According to revPBE, monoclinic Sr2InNbO6 (P21/c) (remark: of the electrons alone, at long wavelengths) has a real part of the refractive index of 2.18 and a linear birefringence of 0.00965.
According to BLYP, scheelite-type BaMoO4 (remark: of the electrons alone, at long wavelengths) has a real part of the refractive index of 1.83 and a linear birefringence of 0.0132.
According to DFT-PBE, PbO (P4/nmm) (remark: of the electrons alone, at long wavelengths) has a real part of the refractive index of 2.36 and a linear birefringence of 0.105. In the lab, it shows a refractive index of 2.61 (litharge) and a size of the birefringence of 0.13 (litharge, at 671 nm, ordinary minus extraordinary index, Li light).
According to r2SCAN+rVV10 with independent particles and r2SCAN+rVV10's gap, AgGaTe2 (I-42d) (on the r2SCAN+rVV10 structure) (remark: at long wavelengths) has a real part of the refractive index of 3.22 and a linear birefringence of 0.00562. Measurements on it find a refractive index of 3.3 (chalcopyrite) and a size of the birefringence of 0.017 (at 15000 nm).
At the B3LYP level, chalcopyrite ZnSiP2 (remark: of the electrons alone, at long wavelengths) shows a real part of the refractive index of 2.96 and a linear birefringence of 0.00555. In the lab, ZnSiP2 (I-42d) shows a refractive index of 3.31 (at 600 nm, in the basal plane, 300 K) and a size of the birefringence of 0.0065 (at 2066 nm, 77 K).
At the DFT-PBE level, monoclinic GaTe (C2/m) (remark: of the electrons alone, at long wavelengths) shows a real part of the refractive index of 2.84 and a linear birefringence of 0.718.
At the DFT-PBEsol level, ilmenite MgTiO3 (remark: of the electrons alone, at long wavelengths) shows a real part of the refractive index of 2.18 and a linear birefringence of 0.293. As measured, it has a refractive index of 2.19 (geikielite (hexagonal), mean index).
According to revPBE+D3, BaEr2CuO5 (Pnma) (remark: of the electrons alone, at long wavelengths) has a real part of the refractive index of 2.52 and a linear birefringence of 0.506.
At the DFT-PBEsol level, RTA (RbTiO(AsO4)) (remark: of the electrons alone, at long wavelengths) shows a real part of the refractive index of 1.97 and a linear birefringence of 0.123. In experiments on RbTiO(AsO4) (Pna21), the refractive index is 1.8294 (at 633 nm, least principal value) and the size of the birefringence is 0.0782 (at 1064 nm).
According to HSE06+D3, monoclinic SmPO4 (P21/c) (remark: of the electrons alone, at long wavelengths) has a real part of the refractive index of 1.79 and a linear birefringence of 0.0605.
At the PBE+D3 level, cubic BaZrO3 (remark: of the electrons alone, at long wavelengths) shows a real part of the refractive index of 2.21 and a linear birefringence of 0.000.
According to r2SCAN+rVV10 with independent particles and r2SCAN+rVV10's gap, at long wavelengths, rock-salt KBr (using the r2SCAN-rVV10 relaxed structure) has a real part of the refractive index of 1.64 and a linear birefringence of 0.000. In experiments on it, the refractive index is 1.54 (infrared window material).
According to r2SCAN+U with independent particles and HSE06's gap, at long wavelengths, cubic Y3Fe5O12 (Ia-3d) (at the r2SCAN+U geometry) has a real part of the refractive index of 2.09 and a linear birefringence of 0.000. Measurements on it find a refractive index of 2.22 (single crystal, at 1153 nm).
At the DFT-PBEsol level, tetragonal Bi2O2Se (I4/mmm) (geometry optimized with r2SCAN) (remark: on the structure from r²SCAN, of the electrons alone, at long wavelengths) shows a real part of the refractive index of 3.59 and a linear birefringence of 0.516.
According to DFT-r2SCAN, euclase (BeAlSiO4(OH)) (remark: of the electrons alone, at long wavelengths) has a real part of the refractive index of 1.65 and a linear birefringence of 0.0193. In experiments on BeAlSiO4(OH) (P21/c), the refractive index is 1.655 (euclase, single crystal, at 589 nm, single value) and the size of the birefringence is 0.02 (euclase, at 589 nm).
According to r2SCAN with independent particles and r2SCAN's gap, at 589 nm, perovskite KMgF3 (Pm-3m) (geometry optimized with r2SCAN) has a real part of the refractive index of 1.44 and a linear birefringence of 0.000. When it is measured, the refractive index is 1.404 (at 632.8 nm).
According to DFT-HSE06, LiBaF3 (Pm-3m) (remark: of the electrons alone, at long wavelengths) has a real part of the refractive index of 1.56 and a linear birefringence of 0.000. Experimentally, it has a refractive index of 1.5 (at 589 nm).
At the PBE0 level, trigonal Mg4Nb2O9 (P-3c1) (remark: of the electrons alone, at long wavelengths) shows a real part of the refractive index of 1.90 and a linear birefringence of 0.0218.
According to r2SCAN+D3, X2-Y2SiO5 (C2/c) (remark: of the electrons alone, at long wavelengths) has a real part of the refractive index of 1.82 and a linear birefringence of 0.0286. Measurements on it find a refractive index of 1.8 (at 420 nm, at emission peak wavelength).
At the r2SCAN+D3 level, antifluorite Mg2Si (remark: of the electrons alone, at long wavelengths) shows a real part of the refractive index of 3.55 and a linear birefringence of 0.000. In the lab, it shows a refractive index of 4 (at 550 nm, approximate value).
At the DFT-HSE06 level, CdSnP2 chalcopyrite (using the r2SCAN-rVV10 relaxed structure) (remark: on the structure from r²SCAN+rVV10, of the electrons alone, at long wavelengths) shows a real part of the refractive index of 3.12 and a linear birefringence of 0.0368. In the lab, it shows a refractive index of 3.1 (chalcopyrite, at 1600 nm).
At the DFT-PBE level, NaCl-type LiBr (remark: of the electrons alone, at long wavelengths) shows a real part of the refractive index of 1.85 and a linear birefringence of 0.000. In the lab, it shows a refractive index of 1.784 (at 589 nm, 298 K).
At the r2SCAN+U with independent particles and G0W0's gap, at 589 nm level, hexagonal BaMnO3 (P63mc) (at the r2SCAN+U geometry) shows a real part of the refractive index of 2.20 and a linear birefringence of 0.258.
According to DFT (LDA), zircon-type YVO4 (remark: of the electrons alone, at long wavelengths) has a real part of the refractive index of 2.08 and a linear birefringence of 0.208. Experiment gives YVO4 (I41/amd) a refractive index of 1.98 (zircon type, at 589 nm, synthetic) and a size of the birefringence of 0.23 (tetragonal, single crystal, at 589 nm).
According to r2SCAN+U+rVV10 with independent particles and G0W0's gap, lawrencite (FeCl2) (R-3m) (structure optimized with r2SCAN+rVV10+U) (remark: at long wavelengths) has a real part of the refractive index of 1.97 and a linear birefringence of 0.0979. When it is measured, the refractive index is 1.567 (at 589 nm, 298 K).
At the HSE06+D3 level, rhombohedral Cr2O3 (R-3c) (remark: of the electrons alone, at long wavelengths) shows a real part of the refractive index of 2.29 and a linear birefringence of 0.0407. Experimentally, it has a refractive index of 2.5 (at 671 nm).
According to PBE0, orthorhombic BiMg2VO6 (Pnma) (remark: of the electrons alone, at long wavelengths) has a real part of the refractive index of 1.88 and a linear birefringence of 0.138.
According to DFT-r2SCAN, niter (KNO3) (crystal structure from r2SCAN with D4 dispersion) (remark: of the electrons alone, at long wavelengths) has a real part of the refractive index of 1.45 and a linear birefringence of 0.164. Measurements on it find a refractive index of 1.335 (at 589 nm, lower of two listed indices) and a size of the birefringence of 0.172 (niter, single crystal, at 589 nm).
According to DFT-HSE06, ErFeO3 (Pnma) (on the r2SCAN+rVV10 structure) (remark: on the structure from r²SCAN+rVV10, of the electrons alone, at long wavelengths) has a real part of the refractive index of 2.23 and a linear birefringence of 0.0576.
According to r2SCANh, chalcostibite CuSbS2 (remark: of the electrons alone, at long wavelengths) has a real part of the refractive index of 3.20 and a linear birefringence of 0.187.
According to HSE06+D3, double perovskite Sr2AlNbO6 (remark: of the electrons alone, at long wavelengths) has a real part of the refractive index of 2.01 and a linear birefringence of 0.000.
According to BLYP, B2 CsI (remark: of the electrons alone, at long wavelengths) has a real part of the refractive index of 1.72 and a linear birefringence of 0.000. Experiment gives CsI (Pm-3m) a refractive index of 1.74 (infrared).